First-principles data

Formula  Space group  System  Theory  Result  lab value
zinc-blende GaN  F-43m  Co substituting for Ga, 1 in 16  HSE06 hybrid DFT  calculated widest gap near the Fermi level 1.649 eV; calculated gap between filled and empty levels 1.117 eV; net spin moment of the cell 4 μB; largest spin moment on one atom 2.924 μB  undoped GaN (zincblende, F-43m): band gap 3.23 eV (298 K)
3R-indium(II) selenide  -  -  PBEsol+D3(BJ)  calculated widest gap near the Fermi level 0.337 eV; calculated gap between filled and empty levels 0.337 eV  band gap 1.35 eV (layered bulk crystal, polytype not specified, optical transmission)
InGa2P2As  P3m1, trigonal  C at the As position (CAs) (site 2 of 2), site fraction 1/6  GAM  calculated widest gap near the Fermi level 0.700 eV; calculated gap between filled and empty levels 0.000 eV  -
ordered In0.25Ga0.75P  Amm2, orthorhombic  Mg at the In position (MgIn), site fraction 1/4  HSE06 hybrid DFT  calculated widest gap near the Fermi level 1.790 eV; calculated gap between filled and empty levels 0.000 eV  -
θ-aluminium oxide  -  Mo at the Al position (MoAl) (6-fold site), site fraction 1/12  B1WC  calculated widest gap near the Fermi level 3.405 eV; calculated gap between filled and empty levels 3.405 eV; net spin moment of the cell 3 μB  undoped Al2O3 (θ, C2/m): band gap 7.4 eV
ordered Sc0.5In0.5N  C2/c, monoclinic  neutral Li in an interstitial position (Li_i), calculated in a cell of 32 atoms  r2SCAN meta-GGA  calculated widest gap near the Fermi level 2.155 eV; calculated gap between filled and empty levels 0.000 eV  -
YLuO3  R-3  Sc substituting for Y, 1 in 6  r2SCAN meta-GGA  calculated widest gap near the Fermi level 4.853 eV; calculated gap between filled and empty levels 4.853 eV  -
Na3GaF6  R-3  neutral F interstitial, 30-atom cell  HSE06 hybrid DFT  calculated widest gap near the Fermi level 4.869 eV; calculated gap between filled and empty levels 3.438 eV; net spin moment of the cell 1 μB; largest spin moment on one atom 0.660 μB  -